Computed values

Crystal	Space group	Case	Theory	Remark	Result	experiment
tetragonal BaTiO3	P4mm	+1% biaxial strain in the (100) plane	GW (G0W0@PBE)	-	calculated smallest direct gap 3.870 eV	unstrained BaTiO3 (tetragonal, P4mm): smallest direct gap 3.13 eV (single crystal, 298 K, from k^2 extrapolation, optical absorption edge)
CaMg₂Bi₂	P3̄m1	-	LDA	doubtful	electron effective mass 0.28 electron masses	-
IrCo₃Si₄	R3	applied [0001]–[11̄00] shear of +1.5%	revPBE	-	energy relative to the unstrained cell 0.756 meV/atom; shear stress 1.481 GPa	-
ZrSi2	Cmcm	-	WC	-	density of states within about 0.2 eV of the Fermi level 0.257 states/eV per atom	-
1T-SnSe₂	P3̄m1	-	r²SCAN+rVV10	-	volume 26 Å³ per atom	volume 25.74 Å³/atom (diffraction)
VNiAg	Imm2	-	PET-OMat-S (machine-learned potential)	-	formation energy 0.2 eV per atom	-
TiPtSiGe	Pmn2₁	uniaxial strain ε = +2% along [100]	PET-OMat-S (machine-learned potential)	-	volume 16 Å³ per atom	-
HfTiSe₁₀	-	two-dimensional crystal	GGA-PBE	-	work function 4.7 eV	-
SbVSe4	P3m1	-	MACE-MPA-0 (machine-learned potential)	doubtful: it includes the strain energy of another functional's geometry	formation energy -0.3 eV per atom	-
L12 Ni₃Fe	Pm3̄m	biaxially strained by -1.5% in the (001) plane	PET-OMat-S (machine-learned potential)	-	volume 11 Å³ per atom	unstrained Ni3Fe (Pm-3m): volume 11.14 Å³/atom (diffraction)
Sr2TiSnO6	P4/mmm	at 8 GPa	PBE+U	doubtful	hole mass (harmonic mean over directions) 1.122 m_e	-
Cs₂LiGaH₄F₂	C2/m	uniaxial strain ε = -2% along [001]	GLLB-SC	-	electron effective mass 0.70 electron masses	-
Cs	P63/mmc	-	PET-OMAD-S (machine-learned potential)	without LO-TO splitting	highest zone-center phonon 59 cm⁻¹	-
Pt₂ZnAg	P4/mmm	biaxially strained by -3% in the (001) plane	GGA-PBE	-	calculated band gap 0.0 eV	-
zinc-blende CuBr	-	-	GFN1-xTB (tight binding)	-	shear modulus (Hill average) 11.70 GPa; Young's modulus (Hill average) 32.61 GPa; elastic constant C11 60.07 GPa; elastic constant C12 46.52 GPa; elastic constant C44 16.87 GPa	C11 43.5 GPa, C12 34.9 GPa, C44 14.7 GPa
CaRu₂PAs	I4mm	-	MACE-MPA-0 (machine-learned potential)	-	shear modulus (Hill average) 50.39 GPa; Young's modulus (Hill average) 128.4 GPa; elastic constant C11 213.3 GPa; elastic constant C12 68.87 GPa; elastic constant C13 50.34 GPa; elastic constant C33 122.5 GPa	-
GaS	P6₃mc	-	PBE+D3(BJ)	-	lattice constant a 3.591 Å; lattice constant c 30.82 Å; density 3.928 g/cm³; mean distance to the nearest neighbour 2.341 Å	GaS (P63/mmc): density 3.8 g/cm³
MnCr₂O₄	I4₁md	biaxially strained by +3% in the (100) plane	PET-OMat-S (machine-learned potential)	doubtful	energy relative to the unstrained cell 18.27 meV/atom; mean in-plane stress, positive in tension 8.313 GPa	-
FeCo2Ni	P4/mmm	-	LDA	-	magnetic moment 1.4 μB per atom	-
hexagonal GaN	-	uniaxial strain ε = +2% along [11̄00]	PET-OMat-S (machine-learned potential)	-	volume 12 Å³ per atom	unstrained GaN (P63mc): volume 11.52 Å³/atom (diffraction)
MgTiO₃	C2/m	-	GGA-PBEsol	doubtful	electron effective mass 4.89 electron masses	-
beta-NiZn	Pm3̄m	-	GGA-PBEsol	doubtful	elastic constant C11 164.5 GPa	-
NbSiC₂	P3m1	-	GGA-PBEsol	-	density of states within about 0.4 eV of the Fermi level 0.284 states/eV per atom	-
CdAs₂O₆	P3̄1m	biaxially strained by +1.5% in the (0001) plane	LDA	-	calculated band gap 1.6 eV	-
perovskite BaSnO₃	-	-	rigid-ion Morse (force field)	-	shear modulus (Hill average) 92.40 GPa; Young's modulus (Hill average) 231.0 GPa; Poisson's ratio (Hill average) 0.250; longitudinal speed of sound in a polycrystal 6.210 km/s; transverse speed of sound in a polycrystal 3.584 km/s; elastic Debye temperature 491.1 K	shear modulus 99.9 GPa (polycrystal, 95% dense, ultrasonic pulse-echo), Young's modulus 244 GPa (cubic, ceramic), Poisson's ratio 0.22 (ceramic, 298 K, 95% dense, derived from measured E and G), longitudinal speed of sound 6150 m/s (cubic perovskite), transverse speed of sound 3333 m/s (cubic, single crystal, 298 K, flux-grown), Debye temperature 522 K (cubic, ceramic, from elastic constants, about 95% dense, ultrasonic pulse-echo)
LiCdGa₂	P2/m	-	r²SCAN	-	density of states within about 0.4 eV of the Fermi level 0.307 states/eV per atom	-
ScInN2	R-3m	+1% biaxial strain in the (11-20) plane	GGA-PBEsol	-	strain normal to the (11-20) plane -0.537 %	-
Ti₂CrN₃	C2/m	-	MACE-MPA-0 (machine-learned potential)	-	formation energy -1.3 eV per atom	-
InGa2AlO6	R3	-2.25% uniaxial strain along [1-100], other dimensions held	LDA	-	electron effective mass 0.28 electron masses	-
CoAuSn₈	C222	uniaxial strain ε = -2% along [100]	GGA-PBEsol	-	longest distance from Sn to its first shell of neighbours 3.216 Å; mean transverse strain 0.594 %	-
SnGeS₂	Pmn2₁	-	LDA	-	calculated smallest direct gap 1.084 eV	-
In₂GaAlO₆	P6̄m2	-	GGA-PBEsol	-	volume 11 Å³ per atom	-